Simulation summary

Q: What does DFT-PBEsol give for Sr2MgAlIn2 (Cm) (+1.5% uniaxial strain along [010])?
A: The volume is 28.2 Å³ per atom.

Q: What does PET-MAD-S 1.6 (machine-learned potential) give for rhombohedral TlHCl$_2$ (R-3m)?
A: The volume is 32.5 Å³ per atom.

In the lab, unstrained PtS (P42/mmc) shows a volume of 18.36 Å³/atom (diffraction).
Q: What does HISS+SOC give for PtS (P42/m) (+1.5% biaxial strain in the (001) plane)?
A: The volume is 17.3 Å³ per atom.

Task: estimate the DFT-PBEsol result for Rh2CuAl5 (Pm).
Answer: volume 14.0 Å³ per atom

Q: What does HSEsol give for trigonal Si$_5$C (P3m1) (at 2 GPa)?
A: The volume is 16.2 Å³ per atom.

Q: What does r²SCAN+D3(BJ) give for TiSn2Se6 (C2/m)?
A: The volume is 25.1 Å³ per atom.

Task: estimate the DFT-PBEsol result for cubic FeMg$_3$O$_4$ (Pm-3m) (remark: not the ground state).
Answer: volume 9.4 Å³ per atom

Q: What does r²SCAN+D3(BJ) give for monoclinic In$_4$SeS$_3$ (Cm) ((100)-plane biaxial strain: -1%)?
A: The volume is 27.0 Å³ per atom.

Task: estimate the r²SCAN+rVV10+SOC result for orthorhombic Pb$_4$SrSe$_5$ (Immm).
Answer: volume 29.2 Å³ per atom

Task: estimate the DFT-PBEsol result for monoclinic MgAs$_2$S$_6$ (C2/m).
Answer: volume 21.5 Å³ per atom

Q: What does DFT (LDA) give for orthorhombic RhIrMoV (Pmmm)?
A: The volume is 13.7 Å³ per atom.

Q: What does DFT-r2SCAN give for ZnSnP2 (P-4m2)?
A: The volume is 22.6 Å³ per atom.

Q: What does DFT-HSE06 give for trigonal ZnCoPb$_2$O$_2$Se$_2$ (P3m1) (remark: not the ground state)?
A: The volume is 20.9 Å³ per atom.

Q: What does r²SCAN+rVV10 give for Ti3Au2NiGaAl2 (Amm2)?
A: The volume is 15.4 Å³ per atom.

Experiment gives Pt3Nb (P21/m) a volume of 15.35 Å³/atom (diffraction).
Q: What does DFT-r2SCAN give for cubic Pt$_3$Nb (Pm-3m)?
A: The volume is 15.7 Å³ per atom.

Task: estimate the DFT-PBEsol result for triclinic Mg$_4$SbAs$_7$ (P1).
Answer: volume 27.6 Å³ per atom